CePO4 in P6222 / DFT-PBEsol / V/N: 16 A^3/atom [experiment: CePO4 (P21/c): volume 12.37 Å³/atom (diffraction)]
InGa4PSb4 in R3m / DFT-PBEsol / DOS within ~0.2 eV of EF: 0.070 states/eV per atom